- rhombohedral Bi2PbSnO6 (R3, #146): PBEsol mean electron mass 0.82 m_e
- Ni2SeTe2 (P-1), (001) surface, 14.9 Å film: LDA density of states within about 0.2 eV of the Fermi level 0.712 states/eV per atom
- monoclinic La6Sb5Se (C2/m, #12), substitutional K on the La site (site 1 of 2), 1/18 substitution: PBEsol substitution energy 2.40 eV
- Ta2Si (I4/mcm), Pt substituting for Ta, 1 in 16: SevenNet-0 (machine-learned potential) substitution energy 0.29 eV
- cubic Sc4Hf4Co3IrCu4 (P-43m, #215): PBEsol density 9.964 g/cm³, mean distance to the nearest neighbour 2.723 Å, lattice constant a 6.323 Å, mean distance from Ir to its 8 nearest neighbours 2.767 Å, mean distance from Co to its 8 nearest neighbours 2.729 Å
- (110) rock-salt tin selenide surface (Fm-3m, #225), film thickness 8.4 Å: HSE03 electron affinity 3.74 eV; vs lab value: SnSe (orthorhombic (GeS-type, Pnma)): electron affinity = 4.03 eV ((100) face, photoemission plus optical absorption)
- monoclinic HfTiS2Se2 (P2/m, #10): r²SCAN+rVV10 (remark: doubtful: the average over energy may be far from the value at the Fermi level itself, and can even change the other way) density of states within about 0.4 eV of the Fermi level 0.127 states/eV per atom
- orthorhombic TaNbPt4Al10 (Cmmm, #65): MS0 density of states within about 0.4 eV of the Fermi level 0.390 states/eV per atom, energy of mixing from NbPt2Al5 and TaPt2Al5 in the I4/mmm structure 2.098 meV/atom